Computed values

We ran PBEsol on Ag3VO4 [C2/c] (-2.25% biaxial strain in the (001) plane, other dimensions held) (remark: without LO-TO splitting) and found that its top zone-centre optical mode is 813 1/cm. Experiment gives unstrained Ag3VO4 (C2/c) a highest zone-centre phonon of 822 cm⁻¹ (powder, 295 K, Raman spectroscopy).
When rhombohedral PtCoSi$_{2}$Ge$_{2}$ [R$\bar{3}$m] is calculated with PBEsol, the D(E$_{F}$) is 0.234 states/eV per atom.
We ran PBE on tetragonal Mn$_{2}$Sb [P4/nmm] (ε$_{biax}$ = -2.4% in the (001) plane) and found that its cell volume per atom is 16.0 Å^3/atom. As measured, unstrained Mn2Sb (P4/nmm) has a volume of 18.17 Å³/atom (diffraction).
We ran PBEsol on tetragonal Al$_{2}$CuNi [P4/mmm] (using the RuCuAl$_{2}$ cell parameters) and found that its density of states within about 0.2 eV of the Fermi energy is 0.236 states/eV per atom and its maximum local spin moment is 0.000 μB.
We ran r2SCAN on tetragonal Sc$_{2}$Pb$_{3}$O$_{5}$F$_{2}$ [I4/mmm] and found that its hole eff. mass (directional harmonic avg.) is 0.885 mₑ.
When Zn2SiO4 [I-42d] is calculated with AM05 (remark: doubtful: it includes the strain energy of another functional's geometry), the formation energy per atom is -1.99 eV atom⁻¹. Experimentally, Zn2SiO4 (trigonal, R-3) has a formation enthalpy of -1642 kJ/mol.
When trigonal Fe$_{2}$Bi$_{2}$Na$_{2}$O$_{7}$ [P$\bar{3}$m1] is calculated with PBE+U, the magnetic moment per atom is 0.00 μB/atom.
When cubic W$_{2}$Ni [Fm$\bar{3}$m] is calculated with AM05, the density of states within about 0.2 eV of the Fermi energy is 1.244 states/eV per atom and the average electron speed at the Fermi level is 3.862 10⁵ m/s.